DFT results

* tungsten(IV) selenide (WSe$_{2}$), free-standing 2D crystal: DFT (PBEsol) cell parameter a 3.272 Å, mean nearest-neighbour distance 2.525 Å, thickness between the outermost atoms 3.351 Å, average distance between Se and its 3 nearest neighbours 2.525 Å
* InGaSSe [P$\bar{6}$m2]: rVV10 cell parameter a 3.892 Å, length of lattice vector c 16.21 Å
* HfZrCN [P3m1]: DFT (PBE) cell parameter a 3.216 Å, length of lattice vector c 5.538 Å
* zincblende cadmium monosulfide: DFT (PBEsol) cell parameter a 5.833 Å, mass per unit volume 4.836 g/cm³, mean nearest-neighbour distance 2.526 Å, minimum interatomic distance 2.526 Å; vs lab value: a = 5.82 Å (zincblende, 300 K), density = 4.82 g/cm³ (cubic)
* Ru2CoNiSi8 [C2/m]: DFT (PBE) cell parameter a 14.02 Å, lattice constant b 3.842 Å, length of lattice vector c 6.352 Å, mass per unit volume 5.377 g/cm³, mean nearest-neighbour distance 2.330 Å, angle between the a and c axes of the conventional cell 100.7 °
* MgZnO$_{2}$ [Pmc2$_{1}$]: DFT (PBE) cell parameter a 3.305 Å, lattice constant b 5.677 Å, length of lattice vector c 5.233 Å, mass per unit volume 4.116 g/cm³, mean nearest-neighbour distance 1.988 Å, minimum interatomic distance 1.980 Å
* InGaPAs [R3m], Zn substituting for In, 14.3% Zn: DFT (PBE) cell parameter a 4.107 Å, length of lattice vector c 20.25 Å, average bond length at the dopant site (4 nearest neighbors) 2.419 Å, change in cell volume per atom -1.984 %
* CoTe2 [Pnnm]: DFT (PBEsol) cell parameter a 5.260 Å, lattice constant b 6.194 Å, length of lattice vector c 3.860 Å; vs lab value: a = 5.318, b = 6.319 Å (orthorhombic marcasite, single crystal, 293 K, Pnnm setting, single-crystal X-ray diffraction, on the paper's own axes)
* In$_{2}$Ga$_{3}$AlSb$_{6}$ [P1]: DFT (PBE) cell parameter a 4.496 Å, lattice constant b 7.797 Å, length of lattice vector c 11.89 Å
* InGa$_{2}$As$_{3}$ [Cm], selenium incorporated on the arsenic sublattice (next to 4 Ga), biaxial ε$_{∥}$ = +0.8% in (10$\bar{1}$0) ({211} in cubic indices), 1/12 substitution: DFT (PBEsol) cell parameter a 7.145 Å, lattice constant b 4.137 Å, length of lattice vector c 10.17 Å, average bond length at the dopant site (4 nearest neighbors) 2.596 Å, change in cell volume per atom 1.150 %
* IrRh$_{2}$Sn [I4/mmm], ruthenium incorporated on the iridium sublattice, 1 of 8 replaced: DFT (PBEsol) cell parameter a 3.960 Å, length of lattice vector c 7.651 Å, average bond length at the dopant site (12 nearest neighbors) 2.760 Å, change in cell volume per atom -0.168 %
* Ge$_{3}$Si [Cm]: DFT (PBE) cell parameter a 13.31 Å, lattice constant b 4.021 Å, length of lattice vector c 11.34 Å, angle between the a and c axes of the conventional cell 115.2 °
* MoSeTe [P6$_{3}$mc], chlorine incorporated on the selenium sublattice, (0001)-oriented, in-plane biaxial strain of +1%, 1 of 8 sites doped: PBE+D3(BJ) cell parameter a 3.420 Å, length of lattice vector c 13.07 Å, average bond length at the dopant site (3 nearest neighbors) 2.505 Å, change in cell volume per atom -0.214 %
* LaVGe$_{3}$ [P6$_{3}$/mmc], potassium incorporated on the lanthanum sublattice, 1 of 6 replaced: r2SCAN meta-GGA cell parameter a 6.266 Å, length of lattice vector c 5.683 Å, average bond length at the dopant site (12 nearest neighbors) 3.165 Å, change in cell volume per atom 0.227 %
* Zr$_{2}$CN [P4/mmm], hafnium incorporated on the zirconium sublattice (next to 5 C and 1 N), 8.33% Hf-doped: r2SCAN meta-GGA cell parameter a 3.282 Å, length of lattice vector c 13.97 Å, average bond length at the dopant site (6 nearest neighbors) 2.320 Å, change in cell volume per atom -0.451 %
* Ti$_{3}$VO$_{8}$ [Pm]: DFT (PBE) cell parameter a 5.943 Å, lattice constant b 3.746 Å, length of lattice vector c 9.034 Å